BaPb2(CO3)2F2 (R-3m): theory against experiment

Volume. Calculations give 13.94 Å³/atom with rev-vdW-DF2, 13.64 Å³/atom with r²SCAN+rVV10 and 14.14 Å³/atom with rVV10. In the lab it is 14.03 Å³/atom (293 K, diffraction).

Lattice constant c. Calculations give 23.16 Å with r²SCAN+rVV10, 23.34 Å with r²SCAN+D3(BJ) and 23.23 Å with rev-vdW-DF2. Measurements give 23.488 Å (293 K, diffraction).

Lattice constant a. Calculations give 5.149 Å with r²SCAN+rVV10, 5.158 Å with r²SCAN+D3(BJ) and 5.199 Å with rev-vdW-DF2. In the lab it is 5.186 Å (293 K, diffraction).